Computed values

crystal  symmetry  case  functional  remark  result  experiment
HgZn3Se3Te  Pmm2  -  DFT-HSE06  -  density ρ 6.059 g/cm^3; mean NN distance 2.532 Å; unit cell dimension a 4.189 Å; b 4.189 Å; c lattice constant 11.89 Å; mean bond length between the Hg site and its 4 nearest neighbours 2.660 Å  -
Ti3PtS3Se5  P3m1  -  r2SCAN+rVV10  -  density of electronic states g(E) within roughly 0.4 eV on either side of the Fermi level 0.262 states/eV per atom  -
rhombohedral LaAlO3  R-3c  -  DFT (LDA)  -  calculated E_g (direct) 3.827 eV  band gap = 5.6 eV (single crystal, optical measurement)
CdLaPt2Al2  P-3m1  -  DFT-HSE06  without LO-TO splitting  ω_max(Γ) 300 cm⁻¹  -
Sc2AlN3  Pmmm  -  DFT-PBEsol  doubtful  lowest optical-branch frequency at the BZ center (negative for an imaginary mode) 112.3 cm⁻¹  -
MgHgS2  R-3m  -  DFT-PBEsol  -  directional harmonic mean hole mass ⟨1/m_h*⟩⁻¹ 0.942 m0; single-crystal elastic constant C11 54.13 GPa; single-crystal elastic constant C12 26.75 GPa; single-crystal elastic constant C13 33.20 GPa; single-crystal elastic constant C33 196.4 GPa  -
Hf2TaVC4  I4/mmm  using the Hf2TaNbC4 cell parameters  DFT-HSE06  -  density of electronic states g(E) within roughly 0.2 eV on either side of the Fermi level 0.327 states/eV per atom  -
SrIn2O4  Pnma  -  DFT-PBEsol  without LO-TO splitting  ω_max(Γ) 587 cm⁻¹  -
MoFe3Si2  P4/mmm  +1.6% axial strain in the [001] direction  DFT-r2SCAN  without LO-TO splitting  ω_max(Γ) 454 cm⁻¹  -
CdZn4SeTe4  R3m  (10-10) in-plane biaxial strain of -2.4%  PET-MAD-S 1.6 (machine-learned potential)  -  average volume per atom 27.8 Å³ per atom  -
NbAu2  Immm  -  DFT-PBEsol  -  lowest optical-branch frequency at the BZ center (negative for an imaginary mode) 85.94 cm⁻¹  -
FrMnBr2Cl  Cmcm  -  DFT-HSE06  not the ground state  ω_max(Γ) of the simulation cell 258.4 cm⁻¹; largest atomic spin magnetic moment 4.601 μB; energy of mixing ΔE_mix (reference states: FrMnCl3 and FrMnBr3, both in space group P63/mmc) 1.299 meV per atom  -
NbO  Pm-3m  (110) in-plane biaxial strain of +2%  DFT-r2SCAN  -  density of electronic states g(E) within roughly 0.2 eV on either side of the Fermi level 0.355 states/eV per atom; ΔE vs. the undeformed cell 14.83 meV per atom; avg. in-plane stress (+ = tension) 9.254 GPa  -
SrMgAsBr  P4/nmm  -  DFT (LDA)  -  electron effective mass m* 0.17 m0  -
Li2Tl2STe3  C2  -1% biaxial strain in the (001) plane  DFT-PBEsol  -  lowest optical-branch frequency at the BZ center (negative for an imaginary mode) 34.40 cm⁻¹  -
ZrAuCu4  F-43m  -  PET-OMat-S (machine-learned potential)  -  heat of formation -0.28 eV/atom  -
Cu5ZnAl2  Cmmm  using the Ni5ZnAl2 cell parameters  DFT-r2SCAN  -  electron-phonon coupling strength λ 0.212; electron mean free path at 300 K 26.59 nm  -
CaYAsS  R3m  -  DFT-r2SCAN  -  electron effective mass m* 0.31 m0  -
Ba2Cd2O2SeTe  P3m1  -  SevenNet-0 (machine-learned potential)  -  lowest optical-branch frequency at the BZ center (negative for an imaginary mode) 33.59 cm⁻¹  -
GaScIn2N4  Cm  +2% biaxial strain in the (100) plane  MACE-MPA-0 (machine-learned potential)  -  ΔE vs. the undeformed cell 10.23 meV per atom; avg. in-plane stress (+ = tension) 6.646 GPa  -
BaAgZn2Ga  Imm2  at 4 gigapascals  DFT-PBEsol  -  lowest optical-branch frequency at the BZ center (negative for an imaginary mode) 36.33 cm⁻¹  -
chalcopyrite ZnSnSb2  -  -  SOGGA  -  lowest optical-branch frequency at the BZ center (negative for an imaginary mode) 39.79 cm⁻¹  -
NbTe2Br2  P-1  using the NbSe2Br2 cell parameters  HSE06+D3(BJ)  -  calculated E_g (direct) 0.810 eV  -
CdTe  -  [110]–[001] shear strain: +2.25%  DFT-HSE06  -  calculated E_g (direct) 1.456 eV  unstrained CdTe (zinc blende, F-43m): band gap = 1.5 eV
La2O2Se  I4/mmm  -  DFT-r2SCAN  -  average volume per atom 20.6 Å³ per atom  La2O2Se (P-3m1): volume = 20.44 Å³/atom (diffraction)
B5P3AsSb  R3m  -  DFT-HSE06  -  calculated E_g (direct) 2.405 eV  -
ScTa5  P-62m  -  LAK  -  average volume per atom 20.1 Å³ per atom  -
HfBC  P6_3/mmc  -  DFT (LDA)  -  density of electronic states g(E) within roughly 0.2 eV on either side of the Fermi level 0.362 states/eV per atom  -
NaHfZrN3  C2/m  -  r2SCAN+D3(BJ)-ATM  doubtful: it includes the strain energy of another functional's geometry  energy of mixing ΔE_mix (reference states: NaHf2N3 and NaZr2N3, both in space group P-3m1) 1.118 meV per atom  -
LuScV2O8  I-4  -  DD-RSH-CAM  -  calculated energy gap 5.07 eV  -
Hf2ZrMoSi2  Fmm2  -  DFT-PBEsol  -  heat of formation -0.67 eV/atom  -
K4AuCl3  Pm-3m  -  DFT (LDA)  -  static relative permittivity 5.3  -